Computed values

Within HISS, Ag2Se(001) (Pnma) (13.8 Å film) is found to have a theoretical band gap of 0.59 eV. When bulk Ag2Se (P212121) is measured, the band gap is 0.07 eV (approximate).
Mo2Ti (P-3m1) was studied in DFT-PBEsol (remark: without LO-TO splitting), where its highest zone-center phonon equals 255 cm-1.
Sc3MgN (P1) was studied in HISS, where its density of states within about 0.4 eV of the Fermi level equals 0.591 states/eV per atom.
Within MACE-MPA-0 (machine-learned potential), Au2Ho (I4/mmm) is found to have a volume of 21.1 Å³/atom. Experiment gives it a volume of 20.15 Å³/atom (diffraction).
SnSr5Se6(010) (C2/m) (6.5 Å film) was studied in DFT (r2SCAN), where its ionization potential equals 3.31 eV.
Within DFT-PBEsol, a neutral Al-on-Ni antisite in Ir2CoNiAl4 (P4/mmm) (32-atom cell, from the pure elements) is found to have a formation energy of 1.47 eV.
A Se-for-Ni substitution (Se_Ni) in NiBaO2 (Cmcm) (1 in 8) was studied in hybrid DFT (HSE06), where its lattice constant a equals 5.781 Å, its lattice constant b equals 9.123 Å, its lattice constant c equals 4.876 Å, its mean distance from the doped site to its 4 nearest neighbours equals 2.086 Å and its change in volume per atom equals 2.078 %.
A neutral C-on-N antisite defect (C_N) (next to 2 Hf and 4 Nb) in Nb3HfC2N2 (Cm) (32-atom cell, from the pure elements) was studied in hybrid DFT (HSE06) (remark: doubtful: it includes the strain energy of another functional's geometry), where its formation energy equals 1.43 eV.